First-principles data

revPBE gives hexagonal Laves phase zirconium dialuminide an E_form of -0.5 eV atom⁻¹. Experimentally, ZrAl2 (P63/mmc) has a formation enthalpy of -162 kJ/mol (Knudsen effusion). revPBE gives haydeeite (Cu3Mg(OH)6Cl2) a speed of sound for longitudinal waves of 4.55 km/s, a shear wave velocity of 2.58 km/s and a θ_Debye of 368 K. G0W0 from r²SCAN predicts that tetragonal Na3WO4Cl (P4/nmm, tetragonal) (r2SCAN-optimized structure) has a computed direct band gap of 7.71 eV. MACE-MPA-0 (a learned potential that was trained on PBE), at its own relaxed structure and not DFT's gives Ti5Si3 (P63/mcm) an E_form of -0.8 eV atom⁻¹. When it is measured, the formation enthalpy is -579.5 kJ/mol (hexagonal, 298 K).